Calculated properties

Formula & Space group & Case & Theory & Volume per atom [Å³ per atom] & experimental value \\
\hline
AuGeSe$_{3}$ & P2$_{1}$/m, no. 11 & - & r²SCAN+rVV10 & 25.5 & - \\
Al$_{2}$MgSe$_{4}$ & R-3m, no. 166 & - & r²SCAN+rVV10 & 23.9 & - \\
Al$_{2}$O$_{8}$P$_{2}$ & C2/c, no. 15 & - & r2SCAN meta-GGA & 12.1 & Al2O8P2 (P3121): volume 12.89 Å³/atom (diffraction) \\
AlBiF$_{4}$Se$_{2}$ & P3, no. 143 & - & r²SCAN+rVV10 & 18.9 & - \\
ZnIn2GeN4 & Pc & - & r2SCAN meta-GGA & 13.4 & - \\
Ca3RuInP4 & Cc & - & r2SCAN meta-GGA & 22.8 & - \\
TiRuO4 & P-421m & - & r2SCAN meta-GGA & 10.5 & - \\
Co$_{3}$Cr$_{4}$LuO$_{12}$ & Im-3, no. 204 & - & r2SCAN meta-GGA & 9.6 & - \\
Cu$_{2}$FeGe$_{4}$Sr$_{4}$Zn & P3m1, no. 156 & - & r2SCAN meta-GGA & 24.0 & - \\
BaIn$_{2}$Mg$_{2}$N$_{4}$ & P4$_{2}$/m, no. 84 & - & r2SCAN meta-GGA & 15.5 & - \\
BBe$_{7}$P$_{3}$ & R3m, no. 160 & - & r2SCAN meta-GGA & 11.2 & - \\
ordered CsCuTe$_{3.5}$Se$_{0.5}$ & P2$_{1}$, no. 4 & - & r²SCAN+rVV10 & 34.0 & - \\
AlBe$_{2}$CN & P3m1, no. 156 & - & r2SCAN meta-GGA & 7.5 & - \\
F$_{6}$H$_{3}$MoN & Cm, no. 8 & - & r²SCAN+rVV10 & 10.6 & - \\
CrGe$_{2}$V & P2$_{1}$/m, no. 11 & - & r2SCAN meta-GGA & 15.5 & - \\
Au$_{2}$O$_{3}$SSe$_{3}$ & P1, no. 1 & - & r²SCAN+rVV10 & 19.9 & - \\
AsP$_{3}$Y$_{5}$ & Cm, no. 8 & - & HSE06 hybrid DFT & 25.1 & - \\
Mo3Si4N9 & P-6m2 & - & r2SCAN meta-GGA & 10.4 & - \\
In & Cmcm, no. 63 & without spin polarization & r2SCAN meta-GGA & 26.9 & In (I4/mmm): volume 26.14 Å³/atom (diffraction) \\
Cr$_{2}$NiO$_{6}$Zr & Ibca, no. 73 & - & r²SCAN+U & 10.8 & - \\
CoGeMn$_{2}$ & I-4m2, no. 119 & - & r2SCAN meta-GGA & 12.4 & - \\
S$_{4}$SiSr$_{2}$ & P2$_{1}$, no. 4 & - & r²SCANh & 25.5 & - \\
Zn3SnSe5 & P-421m & - & r²SCAN+rVV10 & 24.6 & - \\
As$_{3}$AuSiSn$_{2}$ & P1, no. 1 & - & r²SCAN+rVV10 & 23.0 & - \\